DFT results

| Compound | Symmetry | System | Functional | Result | experiment |
|---|---|---|---|---|---|
| face-centered cubic Rh | - | at 5 GPa | GGA-PBEsol | lattice constant a 3.759 Å; density 12.87 g/cm³; mean distance to the nearest neighbour 2.658 Å; shortest distance from Rh to its first shell of neighbours 2.658 Å; longest distance from Rh to its first shell of neighbours 2.658 Å; change in volume -1.608 % | Rh (Fm-3m) at ambient pressure: density = 12.44 g/cm³ (298 K); Rh (cF4, Fm-3m) at ambient pressure: a = 3.804 Å |
| RuIr2NbO8 | Cmm2 | -1% biaxial strain in the (001) plane | GGA-PBEsol | lattice constant a 6.379 Å; lattice constant b 6.497 Å; lattice constant c 6.228 Å; density 9.090 g/cm³; mean distance to the nearest neighbour 1.963 Å; shortest distance from Ir to its first shell of neighbours 1.956 Å | - |
| alpha-Co2Si | - | spins ferromagnetic | GGA-PBE | lattice constant a 4.878 Å; lattice constant b 3.711 Å; lattice constant c 7.037 Å; density 7.609 g/cm³; mean distance to the nearest neighbour 2.304 Å | Co2Si (Pnma): a = 4.918, b = 3.738, c = 7.109 Å (diffraction, on the paper's own axes), density = 7.28 g/cm³ (273 K) |
| MoO6W | - | sheet | GGA-PBE | lattice constant a 3.749 Å; lattice constant b 3.785 Å; mean distance to the nearest neighbour 1.811 Å; height between the outermost atoms 6.481 Å; shortest distance from Mo to its first shell of neighbours 1.676 Å; longest distance from Mo to its first shell of neighbours 1.676 Å | - |
| Dy2FeSbAs | Cmcm | - | GGA-PBE | lattice constant a 4.454 Å; lattice constant b 7.651 Å; lattice constant c 13.20 Å | - |
| Hf2N | P42/mnm, no. 136 | - | GGA-PBEsol | lattice constant a 5.289 Å; lattice constant c 3.221 Å; density 13.68 g/cm³; mean distance to the nearest neighbour 2.210 Å; shortest distance from Hf to its first shell of neighbours 2.210 Å; longest distance from Hf to its first shell of neighbours 2.221 Å | - |
| F6LiPt | R-3, no. 148 | +0.75% biaxial strain in the (0001) plane | GGA-PBEsol | lattice constant a 5.050 Å; lattice constant c 13.44 Å; density 5.304 g/cm³; mean distance to the nearest neighbour 1.918 Å; shortest distance from Pt to its first shell of neighbours 1.905 Å; longest distance from Pt to its first shell of neighbours 1.905 Å | unstrained F6LiPt (R-3): a = 5.027, c = 13.656 Å (299 K, synchrotron powder XRD) |
| HfMgZn4 | Pmma, no. 51 | +0.75% biaxial strain in the (001) plane | GGA-PBE | lattice constant a 5.298 Å; lattice constant b 5.224 Å; lattice constant c 7.258 Å; density 7.676 g/cm³; mean distance to the nearest neighbour 2.716 Å; shortest distance from Hf to its first shell of neighbours 2.949 Å | - |